According to r²SCAN+D4, Y$_{2}$GeBr$_{2}$ (R$\bar{3}$m, No. 166) has a density of 4.68 g/cm³ and an energy above competing phases of -79 meV/atom.

At the DFT (r2SCAN) level, LiYMgSb2 (P3m1) shows a volume of 26.5 Å³/atom.

At the time-dependent LDA level, the magnesium sulfide MgS$_{2}$ (R$\bar{3}$m, No. 166) shows a main peak of electron energy loss by TDDFT of 18.4 eV.

According to an independent-particle absorption spectrum (r²SCAN, shifted to HSE06's gap), CuPt-ordered GaAs$_{0.5}$P$_{0.5}$ (R3m, No. 160) has a photon energy at which absorption reaches 1 per μm of 2.09 eV, an electronic permittivity by independent particles of 9.66, a spread of the onset of absorption between polarisations of 0.01 eV and a computed height of the onset of absorption above the band gap of 0.23 eV.

According to r²SCAN, of the electrons alone, at long wavelengths, the magnesium indium selenide MgIn$_{2}$Se$_{4}$ (P$\bar{1}$, No. 2) has a birefringence of 0.063 and a refractive index of 2.500.

According to r²SCAN, of the electrons alone, at long wavelengths, alpha-CdP$_{2}$ has a birefringence of 0.120 and a refractive index of 2.962. Measurements on CdP2 (P43212) find a refractive index of 3.281 (single crystal, at 632.8 nm, along c, 293 K).

According to derived from a calculation of effective masses (r²SCAN on HSE06+D3's structure, without spin-orbit coupling), CuI (P-3m1) has a mean hole mass within the layers in r2SCAN of 1.96 mₑ.

According to r²SCAN+rVV10, the thallium lead iodide TlPbI$_{3}$ (Cmcm, No. 63) has a volume of 40.6 Å³/atom. Measurements on TlPbI3 (Cmcm) find a volume of 40.81 Å³/atom (diffraction).